Simulation summary

Within r2SCAN, MoW5 [Cmmm] (under 3 GPa) is found to have a calculated band gap of 0.00 eV.
Within PBEsol, InAlO3 [R3m] (-1% (11-20) biaxial strain) is found to have a calculated smallest direct gap of 2.457 eV.
Within CHGNet 0.3.0 (machine-learned potential), Ca3Hg2 [P4/mbm] (+0.75% biaxial strain in the (110) plane) is found to have a volume of 31.1 Å³ per atom.
WTe3O12 [Pm] (on the lattice of WMo3O12) was studied in r2SCAN+rVV10 (remark: doubtful), where its density of states within about 0.4 eV of the Fermi level equals 0.152 states/eV per atom.
Within PBEsol, HfNbSi2 [Immm] is found to have a density of 8.375 g/cm³, a mean distance to the nearest neighbour of 2.627 Å, a lattice constant a of 3.671 Å, a lattice constant b of 4.680 Å, a lattice constant c of 7.561 Å and a mean distance from the Hf site to its 12 nearest neighbours of 2.873 Å.
A nanosheet of ScBiSb2Te6 (in-plane ε_xx = ε_yy = +1.5%) was studied in PBEsol (remark: doubtful), where its electron affinity equals 4.16 eV.
Within PET-MAD-S 1.6 (machine-learned potential), ordered Sn0.25Si0.75Se2 [P-4] is found to have an elastic constant C44 of 24.09 GPa.
MgCdZn4O6 [P2/m] (-0.8% biaxial strain in the (001) plane) was studied in r2SCAN, where its lattice constant a equals 5.315 Å, its lattice constant b equals 3.044 Å, its lattice constant c equals 7.565 Å, its density equals 6.706 g/cm³, its mean distance to the nearest neighbour equals 2.130 Å and its shortest distance from Mg to its first shell of neighbours equals 2.143 Å.
copper gallium telluride [R3m] was studied in PET-MAD-S 1.6 (machine-learned potential), where its shear modulus (Hill average) equals 22.76 GPa, its Young's modulus (Hill average) equals 59.34 GPa, its energy relative to the I-42d structure equals 55.58 meV/atom, its Poisson's ratio (Hill average) equals 0.304, its longitudinal speed of sound in a polycrystal equals 3.718 km/s and its transverse speed of sound in a polycrystal equals 1.973 km/s. In the lab, CuGaTe2 (I-42d) shows a longitudinal speed of sound of 3.817 km/s and a transverse speed of sound of 2.072 km/s. In the lab, CuGaTe2 (chalcopyrite, I-42d) shows a Young's modulus of 60.4 GPa (ultrasound).
K3Sb [P63/mmc] was studied in PBEsol, where its volume equals 41.9 Å³ per atom. When K3Sb (P63/mmc) is measured, the volume is 42.02 Å³/atom (diffraction).
Ba2ZrTiO6 [P4/mmm] was studied in r2SCAN, where its hole mass (harmonic mean over directions) equals 1.290 m_e.
Within PET-MAD-S 1.6 (machine-learned potential), K2TaSbO6 [P4/mmm] (remark: without LO-TO splitting) is found to have a top optical phonon of 812 cm⁻¹.
LuScTa2O8 [P2] (-0.75% (001) biaxial strain) was studied in MACE-MPA-0+D3(BJ) (machine-learned potential), where its volume equals 12.0 Å³ per atom.
Within PBE+U, potassium trivanadate [P2_1/m] is found to have a net moment of 0.00 μB per atom.
Within LDA, Y3AlO6 [R3] (remark: doubtful: it includes the strain energy of another functional's geometry) is found to have an energy of formation of -3.76 eV per atom.
TaNb5C6 [P-6] (-1% (0001) biaxial strain) was studied in r2SCAN, where its volume equals 12.1 Å³ per atom.
ordered W0.75Mo0.25S2 [P-6m2] (+0.75% (0001) biaxial strain) was studied in GFN1-xTB (tight binding), where its mean electron mass equals 0.85 electron masses.
Within r2SCAN, Nb2B [P-3m1] is found to have a density of states within about 0.2 eV of the Fermi level of 0.608 states/eV per atom and a mean Fermi velocity of 4.211 10⁵ m/s.
Within r2SCAN, cubic perovskite CaNbO3 [Pm-3m] (on the lattice of SrNbO3) is found to have a density of states within about 0.2 eV of the Fermi level of 0.249 states/eV per atom.
wurtzite magnesia [P6_3mc] (-1% (10-10) biaxial strain) was studied in GW (G0W0 from PBE), where its calculated band gap equals 5.58 eV. In the lab, unstrained MgO (phase not stated) shows a band gap of 7.8 eV (bulk value, approximate).
aluminium niobate [I4_1/a] was studied in PBEsol, where its calculated smallest direct gap equals 3.033 eV.
Within PET-OMat-S (machine-learned potential), Na3NbS4 [I-43m] is found to have a volume of 23.4 Å³ per atom.
CrTi4NbN6 [P-3m1] (uniaxial strain ε = -0.5% along [0001]) was studied in PBEsol, where its volume equals 9.3 Å³ per atom.
Ti3V3C4Si2 [P3m1] was studied in LDA, where its density of states within about 0.4 eV of the Fermi level equals 0.461 states/eV per atom.
Within PBEsol, silicon carbide [P6_3mc] is found to have a calculated smallest direct gap of 2.965 eV. When SiC (3C, F-43m) is measured, the smallest direct gap is 6.0 eV (298 K).
PbGeO2 [Pnma] (same cell size and shape as CdGeO2) was studied in rev-vdW-DF2, where its hole mass (harmonic mean over directions) equals 0.585 m_e.
thallium gallium sulfide [P-6m2] was studied in PBE+rVV10L, where its hole mass (harmonic mean over directions) equals 0.231 m_e.
Within PET-MAD-S 1.6 (machine-learned potential), LaZn2Si2 [Imm2] is found to have a volume of 18.4 Å³ per atom.
Within PET-MAD-S 1.6 (machine-learned potential), HgZn2S3 [P3m1] is found to have a volume of 21.6 Å³ per atom.
Within rigid-ion Morse (force field), Mg4ZrSnO8 [F-43m] is found to have a shear modulus (Hill average) of 33.04 GPa, a Young's modulus (Hill average) of 92.25 GPa, an elastic constant C11 of 155.9 GPa, an elastic constant C12 of 143.7 GPa, an elastic constant C44 of 83.21 GPa and a Poisson's ratio (Hill average) of 0.396.
Within r2SCAN, monoclinic barium bismuthate [C2/m] is found to have a calculated band gap of 0.26 eV.
Within PBE, tantala [Pmmn] (-0.5% (100) biaxial strain) is found to have a volume of 14.1 Å³ per atom. Experimentally, unstrained Ta2O5 (Pmmm) has a volume of 12.73 Å³/atom (diffraction).